formula, space group, system, theory, remark, result, lab value
Al1 B4 Mn3, Pmmm, -, SevenNet-l3i5 (machine-learned potential), doubtful: it relaxed to a cell whose proportions differ from the given one's by over 8%, incompressibility 226 GPa, -
Li9Mg2ZnO3, P-3m1, -, MACE-MPA-0 (machine-learned potential), -, average volume per atom 13.3 Å^3/atom, -
Mg1 Ru4 Ti3, R3̄m, -, vdW-DF-C09, -, density of states within about 0.2 eV of the Fermi energy 0.667 states/eV per atom, -
Cr1 Fe1 H1, Pmma, "+1.5% (100) biaxial strain, out-of-plane dimension fixed", r2SCAN, -, mean distance to the closest neighbouring atom 1.824 Å; shortest Cr nearest-neighbour distance 1.878 Å; longest Cr–neighbour distance in the first coordination sphere 1.878 Å, -
Ti2V2Si2C, Cm, -, LDA, -, calculated energy gap 0.00 eV, -
RbAgSiCl6, P312, at 1 GPa, HSE06, -, ΔV/V_0 -6.286 %, -
Co7 Fe1, Fm3̄m, ε_biax = +1% in the (001) plane, CHGNet 0.3.0 (machine-learned potential), -, elastic strain energy 0.557 meV per atom; mean in-plane stress (negative in compression) 0.760 GPa, -
Nb7 Si1, I4/mmm, -, TASK, -, density of states within about 0.2 eV of the Fermi energy 1.004 states/eV per atom, -
L12 CoPt₃, -, -0.5% [001] uniaxial strain, PET-OMat-S (machine-learned potential), -, average volume per atom 14.6 Å^3/atom, unstrained CoPt3 (Pm-3m): volume 14.06 Å³/atom (diffraction)
Co1 Pd1, P4/nmm, -, PBEsol, -, calculated energy gap 0.00 eV, "Pd0.5Co0.5 (alloy): band gap 0 eV (metallic, no gap)"
C₁₆H₁₂N₈S₂, P1̄, -, r2SCAN+D3(BJ)-ATM, -, average volume per atom 10.3 Å^3/atom, "volume 10.72 Å³/atom (153 K, diffraction)"
La1 O6 Sc2 Ti1, R3, -, PBEsol, -, net magnetic moment μ 0.10 μB per atom, -
Ba2 O4 Sn1, Fddd, -, rigid-ion Morse (force field), -, wavenumber of the lowest-lying optical phonon at the Brillouin zone centre (negative if imaginary) 26.34 1/cm, -
OsO4, C2/c, at 1.5 GPa, LDA, -, average volume per atom 13.1 Å^3/atom, OsO4 (C2) at ambient pressure: volume 16.43 Å³/atom (diffraction)
Fe1 V1, Imma, -, SCAN, doubtful, density of states within about 0.2 eV of the Fermi energy 0.753 states/eV per atom; Fermi velocity averaged over the Fermi surface 3.184 10⁵ m/s; degree of spin polarisation around E_F 28.08 %; largest on-site spin moment 2.286 μ_B, "Fe1 V1 (Pm-3m): ordered moment 0.91 μB (for Fe, ordered alloy, average Fe moment)"
Cu3 Se2 Tl1, C2/m, ε_biax = -1.5% in the (001) plane, PBEsol, -, average volume per atom 18.6 Å^3/atom, -
Co2 Sn1 Zr2, P4/mbm, -, BEEF-vdW, -, density of states within about 0.2 eV of the Fermi energy 0.837 states/eV per atom, -
ordered PtS₀.₇₅Se₀.₂₅Te, P3m1, -, r2SCAN+rVV10, -, average volume per atom 22.3 Å^3/atom, -
Ag2 Ge1 Hg1 Se3 Te1, Cm, -, r2SCAN, -, average volume per atom 27.8 Å^3/atom, -
Ba2 Mn1 S6 U1, Fm3̄m, +1.5% [110] uniaxial strain, HSE06, -, largest on-site spin moment 4.225 μ_B, -
ScIrCoGe, F-43m, -, r2SCAN+rVV10, -, average volume per atom 14.3 Å^3/atom, -
Ni1 Pt2 Si3 Ti3, P3m1, +2% [112̄0] uniaxial strain, PBEsol, doubtful, m_h* (harmonic average over directions) 1.517 m_e, -
Ir1 Mo1 Si1, Pnma, -, LDA, doubtful: it includes the strain energy of another functional's geometry, ΔH_f -0.53 eV atom⁻¹, -
Ag4 Cu3 Pd1, C2/m, -, SevenNet-0 (machine-learned potential), without LO-TO splitting, highest phonon wavenumber at q = 0 (without LO–TO splitting) 217 1/cm, -
B2 PdIn, -, ε_biax = -3% in the (111) plane, PET-OMAD-S (machine-learned potential), -, elastic strain energy 21.23 meV per atom; mean in-plane stress (negative in compression) -6.622 GPa, -
C2As4O4Se3, C2/c, -, LDA, doubtful, m_h* (harmonic average over directions) 1.053 m_e, -
Mo4VN4, I4/m, -, r2SCAN+SOC, -, ΔH_f -0.48 eV atom⁻¹, -
MoSe2, P-6m2, at 2 GPa, GFN1-xTB (tight binding), doubtful: it relaxed to a cell whose proportions differ from the given one's by over 8%, m_h* (harmonic average over directions) 1.458 m_e, "MoSe2 (phase not stated): hole mass 0.67 m_e (monolayer, spin-resolved, lighter of two spin-split valence bands)"
Fe1 I1 Na1 O6, P312, at p = 5 GPa, HSE06, -, reflectivity at 589 nm 12.98 %; real part of the complex refractive index at 589 nm 2.127; extinction coefficient k at 589 nm 0.000; real part of the complex refractive index at 193 nm 2.198; extinction coefficient k at 193 nm 0.852, -
In1 Mo1 O2, R3̄m, -, r2SCAN, -, average volume per atom 13.0 Å^3/atom, -
Hg1 Mg3 N2 O1, P4/mmm, -, PBEsol, -, average volume per atom 11.8 Å^3/atom, -
W4Cr9, R-3m, -1.6% biaxial strain in the (0001) plane, rVV10, -, calculated energy gap 0.00 eV, -